Computed values

## Nb$_{2}$Ti$_{2}$CN$_{3}$ in Cmmm, uniaxial strain ε = -1.5% along [001]
PBEsol results
volume: 10.0 Å³/atom

## monoclinic hafnium oxide in P2$_{1}$/c, +1.5% biaxial strain parallel to (100)
PET-OMat-S (machine-learned potential) results
volume: 11.9 Å³/atom
measured: unstrained HfO2 (P21/c): volume = 11.53 Å³/atom (diffraction)

## AlB3N4 in Imm2, at 4.5 GPa
PET-OMat-S+D3(BJ) (machine-learned potential) results
volume: 9.3 Å³/atom

## silica in I4$_{1}$/amd
LDA results
volume: 8.4 Å³/atom
measured: SiO2 (P3121): volume = 12.56 Å³/atom (diffraction)

## CoNi$_{7}$Si$_{4}$ in P$\bar{3}$m1
PBE results
volume: 11.0 Å³/atom

## Pb4SnS5 in R-3m
PBEsol results
volume: 25.3 Å³/atom

## C$_{2}$Si$_{5}$ in Imma
PBE results
volume: 19.1 Å³/atom

## Tl$_{2}$Ga$_{2}$SbBi$_{3}$ in Pm, -2.4% biaxial strain parallel to (001)
PBEsol results
volume: 27.7 Å³/atom